[HSE06@PBE] 6H-PbI2 [P3m1], sheet, 1 layer: VBM depth below vacuum = 6.79 eV
[GGA-PBE] cubic cadmium telluride, (110) face, 11.5 Å film: VBM depth below vacuum = 5.20 eV; vs measured: ionisation energy = 5.8 eV ((110) face)
[HSE] Y3Sc2InN6, (010) film, about 7 Å thick ({110} on the underlying tetragonal axes): VBM depth below vacuum = 3.94 eV
[GGA-PBEsol] CdSnPAs [R3m, rhombohedral], (11-20) face, 8.5 Å film: VBM depth below vacuum = 5.03 eV
[HSE06@PBE] ordered Sb2Se0.5Te2.5, neutral Te monovacancy (site 2 of 3) in a sheet, 20-atom cell (remark: doubtful): VBM depth below vacuum = 4.72 eV
[GGA-PBEsol] HgGeSe2 [Pmn21, orthorhombic], (100) face, 7.8 Å film: VBM depth below vacuum = 5.44 eV
[r2SCAN+D4] Cd2HgTe3 [I-4m2, tetragonal], (100) face, 7.1 Å film: VBM depth below vacuum = 5.40 eV
[GGA-PBE] ordered Mg0.5Hg0.5Br2, sheet: VBM depth below vacuum = 7.00 eV
[GGA-PBE] ordered GaP0.5Sb0.5 [P3m1, trigonal], (11-20) face, 4.1 Å film: VBM depth below vacuum = 5.16 eV
[LDA] PtS2 [P-3m1], sheet, 2 layers: VBM depth below vacuum = 5.71 eV
[HSE] SrCaPBr [P4/mmm], (110) surface, 12.3 Å film: VBM depth below vacuum = 3.66 eV
[GGA-PBE] chalcopyrite copper indium diselenide, (110) face, 8.3 Å film: VBM depth below vacuum = 5.01 eV; vs measured: CuInSe2 (I-42d): ionisation energy = 5.65 eV (single crystal, (011) face, photoelectron spectroscopy)